## Ga3Al3N3As2P (P31m), -2.4% biaxial strain in the (0001) plane
r²SCAN results
mean atomic volume: 15.6 Å³ per atom

## silver copper sulfide (AgCuS) (Cmcm), (001)-plane biaxial strain: +3%
PBEsol results
remark: doubtful: it relaxed to a cell whose proportions differ from the given one's by over 8%
mean atomic volume: 17.1 Å³ per atom
experiment: unstrained AgCuS (Cmcm): volume = 18.00 Å³/atom (diffraction)

## CrW2Ta2Ti (C2/m)
r²SCAN results
mean atomic volume: 16.2 Å³ per atom

## Mo2NbTi (Imm2), (001)-plane biaxial strain: -2.25%
SevenNet-0 (machine-learned potential) results
mean atomic volume: 16.4 Å³ per atom